Crystal, Symmetry, System, Method, Remark, Result, observed
monoclinic Fr2Au6SeS3, "Cm, no. 8", -, DFT-PBEsol, doubtful, mean electron mass 0.32 electron masses, -
orthorhombic LaPdGa, "Imm2, no. 44", -, PET-OMat-S (machine-learned potential), -, bulk modulus 69 GPa, -
rhombohedral Sn5Ge2Si3, "R3m, no. 160", P = 3 GPa, AM05, -, volume 26.5 Å³ per atom, -
Zr3TiAg4In4, P-43m, -, PET-MAD-S 1.6 (machine-learned potential), -, energy of formation -0.05 eV per atom, -
tetragonal BeGaAlTe4, "I-4, no. 82", -, evGW0@r2SCAN, -, theoretical band gap 2.09 eV, -
trigonal InGa3Te3S, "P3m1, no. 156", "+2% biaxial strain in (0001), no Poisson relaxation", PET-OMAD-S+D3(BJ) (machine-learned potential), -, lowest optical phonon at the zone centre (negative if imaginary) 21.40 cm⁻¹, -
cubic Li2CdIn, "F-43m, no. 216", in the Li2IrIn lattice, rSCAN, -, density of states within about 0.2 eV of the Fermi level 0.206 states/eV per atom; mean Fermi velocity 12.53 10⁵ m/s, -
orthorhombic TiW2MoSi8, "Pmmm, no. 47", -, r2SCAN+D3(BJ), -, energy of formation -0.43 eV per atom, -
monoclinic ScGaAl2N4, "Pm, no. 6", P = 16 GPa, PET-MAD-S 1.6 (machine-learned potential), -, volume 10.7 Å³ per atom, -
PbSe2, I4/mcm, +1.5% biaxial strain in the (001) plane, PET-MAD-S 1.6 (machine-learned potential), -, volume 27.8 Å³ per atom, -
tetragonal HfNi6Sb, "P4/mmm, no. 123", -, optB88-vdW, -, volume 13.1 Å³ per atom, -
trigonal InGa2PAs2, "P3m1, no. 156", -, DFT (LDA), -, theoretical band gap 0.00 eV, -
trigonal Zr3S2Se2Te2, "P3m1, no. 156", -, rVV10, -, energy of formation -1.28 eV per atom, -
orthorhombic La2PdZn, "Amm2, no. 38", -, PET-OMAD-S (machine-learned potential), doubtful: it relaxed to a cell whose proportions differ from the given one's by over 8%, bulk modulus 61 GPa, -
trigonal GaAl7As8, "P3m1, no. 156", -, r2SCAN0, -, theoretical band gap 2.97 eV, -
Si2Te3S, C2, -, DFT (LDA), -, hole mass (harmonic mean over directions) 0.770 m_e, -
cubic CrGa, "P213, no. 198", -, r2SCAN+rVV10, not the ground state; doubtful, volume 13.1 Å³ per atom, CrGa (R-3m): volume = 13.78 Å³/atom (diffraction)
CdLa2VO6, R-3, -, DFT-r2SCAN, without LO-TO splitting, top optical phonon 692 cm⁻¹, -
trigonal Ti4Si2CN, "P-3m1, no. 164", -, DFT-HSE06, -, volume 12.4 Å³ per atom, -
trigonal Ba3P2O2Te6, "P-3m1, no. 164", -, DFT-PBEsol, -, volume 32.7 Å³ per atom, -
rhombohedral CsBaSrO6I, "R3, no. 146", -, DFT-r2SCAN, -, theoretical band gap 3.10 eV, -
tetragonal LuNa2GaS4, "I-4, no. 82", -, DFT-r2SCAN, without LO-TO splitting, top optical phonon 355 cm⁻¹, -
orthorhombic MgMnPt2, "Cmmm, no. 65", -, DFT-r2SCAN, -, net moment 1.14 μB per atom, -
tetragonal InAlAsBi, "P-4m2, no. 115", -, PET-MAD-S 1.6 (machine-learned potential), -, shear modulus (Hill average) 24.51 GPa; Young's modulus (Hill average) 63.06 GPa; elastic constant C11 83.89 GPa; elastic constant C12 25.81 GPa; elastic constant C13 38.43 GPa; elastic constant C33 70.09 GPa, -
TaNb2Ge6, C222, -, DFT-r2SCAN, -, theoretical band gap 0.00 eV, -
triclinic MgIn2Se3S, "P1, no. 1", -, DFT-PBEsol, -, energy of formation -0.74 eV per atom, -
L12 MnNi3, "Pm-3m, no. 221", -1% strain applied along the [110] axis, rVV10+SOC, -, "density of states within about 0.2 eV of the Fermi level 1.068 states/eV per atom; largest spin moment on one atom 3.097 μB; largest orbital moment on one atom, in size 0.024 μB", "unstrained MnNi3 (Pm-3m): ordered moment = 3.2 μB (for Mn, ordered alloy)"
Ge7C, Amm2, -, PET-MAD-S 1.6 (machine-learned potential), -, shear modulus (Hill average) 47.66 GPa; Young's modulus (Hill average) 118.6 GPa; Poisson's ratio (Hill average) 0.245; Vickers hardness (empirical estimate) 7.197 GPa; longitudinal speed of sound in a polycrystal 5.091 km/s; transverse speed of sound in a polycrystal 2.960 km/s, -
cubic Ba2YAuO6, "Fm-3m, no. 225", -, optPBE-vdW, doubtful, hole mass (harmonic mean over directions) 2.913 m_e, -
tetragonal SrAgSi3, "I4mm, no. 107", under biaxial strain of +2.4% in the (110) plane, DFT-r2SCAN, -, volume 20.3 Å³ per atom, -
tetragonal potassium tetrachlorozincate, "I4/mmm, no. 139", in the Rb2ZnCl4 lattice, DFT-HSE06, -, theoretical band gap 4.67 eV, -
orthorhombic Fe3GaGe2, "Cmmm, no. 65", -, DFT-r2SCAN, -, density of states within about 0.4 eV of the Fermi level 0.449 states/eV per atom; spin polarisation near the Fermi level -18.42 %; largest spin moment on one atom 2.257 μB, -